Ge3 Pt2 S2 Se3 [R3m, #160], at 0.5 GPa by GGA-PBEsol → lowest optical phonon at the zone centre (negative if imaginary) -47.82 cm⁻¹
Heusler HfPd₂Sn, under biaxial strain of -0.8% in the (001) plane by r2SCAN meta-GGA → lowest optical phonon at the zone centre (negative if imaginary) 88.75 cm⁻¹
Mn1 Pt5 [Cmmm, #65], under biaxial strain of -2% in the (010) plane by r2SCAN meta-GGA → lowest optical phonon at the zone centre (negative if imaginary) 90.68 cm⁻¹
Cd2 Mg4 Se5 Te1 [P1, #1], -1% uniaxial strain parallel to [001] by r2SCAN meta-GGA → lowest optical phonon at the zone centre (negative if imaginary) 41.59 cm⁻¹, mean electronic relative permittivity 4.997, long-wavelength refractive index (mean over directions) 2.236
Au2 S3 Se1 Sn1 Zn1 [P1, #1] by GGA-PBEsol → lowest optical phonon at the zone centre (negative if imaginary) 28.02 cm⁻¹
Cd2 O3 Sr1 [Immm, #71] by GGA-PBEsol → lowest optical phonon at the zone centre (negative if imaginary) -130.4 cm⁻¹
Ag2 Al3 Sr1 [P6/mmm, #191] by SG4 → lowest optical phonon at the zone centre (negative if imaginary) 98.88 cm⁻¹
C4 Nb2 Ta1 V1 [P3m1, #156] by r2SCAN meta-GGA → lowest optical phonon at the zone centre (negative if imaginary) 95.43 cm⁻¹
Pt2 S2 Se4 Zr1 [P3m1, #156], under +1.5% shear between [11-20] and [1-100] by r2SCAN+D3(BJ) → lowest optical phonon at the zone centre (negative if imaginary) 24.75 cm⁻¹
Ir1 W3 [Pm-3n, #223], constrained to the Cr₃Ir lattice by GGA-PBEsol → lowest optical phonon at the zone centre (negative if imaginary) 135.2 cm⁻¹
Ca2 Co1 O3 [P-3m1, #164], constrained to the Ca₂MnO₃ lattice by r2SCAN meta-GGA (remark: doubtful: the run may have ended in a false, metastable or unconverged electronic or spin state) → lowest optical phonon at the zone centre (negative if imaginary) 113.4 cm⁻¹
C4 Nb2 Ta1 Ti1 [P3m1, #156] by PET-OMat-S (machine-learned potential) → lowest optical phonon at the zone centre (negative if imaginary) 104.1 cm⁻¹
Cd1 P2 Si1 [I-42d, #122], under biaxial strain of -1.5% in the (001) plane by r2SCAN meta-GGA → lowest optical phonon at the zone centre (negative if imaginary) 69.04 cm⁻¹, mean lattice thermal conductivity at 300 K 14.59 W/(m K), lattice thermal conductivity across the c axis at 300 K 14.85 W/(m K), lattice thermal conductivity along the c axis at 300 K 14.05 W/(m K), mean lattice thermal conductivity at 300 K with a single isotope of each element 15.06 W/(m K); vs measured: unstrained Cd1 P2 Si1 (I-42d): thermal conductivity 13.6 W/(m K) (295 K); unstrained Cd1 P2 Si1 (chalcopyrite, I-42d): thermal conductivity 13.6 W/(m K) (single crystal)
Ba1 Mg2 Sb2 [I4/mmm, #139] by r2SCAN meta-GGA → lowest optical phonon at the zone centre (negative if imaginary) 50.11 cm⁻¹, mean lattice thermal conductivity at 300 K 1.873 W/(m K), lattice thermal conductivity across the c axis at 300 K 2.237 W/(m K), lattice thermal conductivity along the c axis at 300 K 1.146 W/(m K), mean lattice thermal conductivity at 300 K with a single isotope of each element 1.975 W/(m K)
Ba2 O6 Sn1 Ta1 [P4/mmm, #123] by HSE06 hybrid DFT → lowest optical phonon at the zone centre (negative if imaginary) 71.33 cm⁻¹
Ga1 Si5 [P-6m2, #187] by GGA-PBEsol → lowest optical phonon at the zone centre (negative if imaginary) -66.01 cm⁻¹
Al1 Ni3 Ti2 [P4/mmm, #123], constrained to the Ti₂Ru₃Al lattice by HISS → lowest optical phonon at the zone centre (negative if imaginary) 82.88 cm⁻¹
Cu4 In1 Sn1 [F-43m, #216], constrained to the InNbCu₄ lattice by r2SCAN meta-GGA → lowest optical phonon at the zone centre (negative if imaginary) 65.45 cm⁻¹
Al3 Co1 Rh2 [P4/mmm, #123] by GGA-PBEsol → lowest optical phonon at the zone centre (negative if imaginary) 125.4 cm⁻¹
AlB2-type YSi₂ by PET-MAD-S 1.6 (machine-learned potential) → lowest optical phonon at the zone centre (negative if imaginary) 167.7 cm⁻¹
TaNbNi [Ima2] by GGA-PBEsol → lowest optical phonon at the zone centre (negative if imaginary) 81.22 cm⁻¹, electron-phonon coupling constant λ 0.740, electrons' mean free path at 300 K 1.805 nm
Ba1 O3 Sb1 [R3, #146] by GGA-PBEsol → lowest optical phonon at the zone centre (negative if imaginary) 25.11 cm⁻¹
Co1 Pt1 Rh2 [I-4m2, #119], constrained to the RuRh₂Pt lattice by HSE06 hybrid DFT (remark: doubtful: the run may have ended in a false, metastable or unconverged electronic or spin state) → lowest optical phonon at the zone centre (negative if imaginary) -282.8 cm⁻¹
β-GaS by HSE06+D3(BJ) → lowest optical phonon at the zone centre (negative if imaginary) 26.58 cm⁻¹